Calculated properties

Ge1 S3 Se5 Sn3 (P3m1), Cr_{Sn} (site 2 of 3), 1 of 12 replaced by PBEsol (remark: doubtful: the moment doesn't fit the electron count, so bands are partly filled on this k-mesh) → total magnetic moment per cell 2.159 Bohr magnetons, largest atomic spin magnetic moment 3.176 Bohr magnetons
Ba2In2O5 (barium indate) (Ima2) by LDA → calculated largest energy gap near the Fermi level 0.878 eV, calculated HOMO-LUMO gap 0.878 eV; vs experiment: optical gap 2.94 eV (at an unstated temperature, by diffuse reflectance spectroscopy, on a polycrystal)
Zr2PtGe (P21/m), (010) surface, 7.8 Å film by PBEsol → electronic DOS in a window of about ±0.2 eV centered on the Fermi energy 0.781 states/eV per atom
MnAu2Ag (I-4m2), (100) surface, 8.0 Å film by HSEsol → calculated E_gap 0.00 eV
Au8Cu4Bi (C2/m), Cd substituting for Au (14-fold site), 1 in 16 by PBEsol → substitutional energy -0.40 eV
In4Ga3AlSe8 (P-42m), neutral In vacancy, 32-atom cell by r²SCAN → avg. 1NN radial relaxation around the defect (+ outward, − inward) -0.149 Å, maximum change in position of a host atom 1.764 Å
In2B2As3Sb (Cm), (010) surface, 7.4 Å film by optB88-vdW → electron affinity χ 4.35 eV
stannite-type CZTS, Si_{Cu}, 1 of 8 replaced by r²SCAN → calculated largest energy gap near the Fermi level 0.530 eV, calculated HOMO-LUMO gap 0.000 eV
Zr3AlO (Cmcm), neutral Al interstitial, 30-atom cell by LDA → electronic DOS in a window of about ±0.4 eV centered on the Fermi energy 0.627 states/eV per atom
Au4 In1 Sc5 (P4/mmm), (101) facet, slab thickness = 9.9 Å by HSE06 → electronic DOS in a window of about ±0.2 eV centered on the Fermi energy 0.516 states/eV per atom
AlB2 (aluminum diboride) (P6/mmm), (11-20) facet, slab thickness = 9.0 Å by SevenNet-0 (machine-learned potential) → surface energy σ 1.43 J m⁻²
SiO2 (Ibam), Cd substituting for Si (site 2 of 2), 8.33% Cd by r²SCAN → a-axis lattice constant 5.018 Å, cell length b 10.71 Å, cell length c 9.092 Å, average distance from the impurity site to the 4 nearest atoms 2.094 Å, relative change in mean atomic volume 5.048 %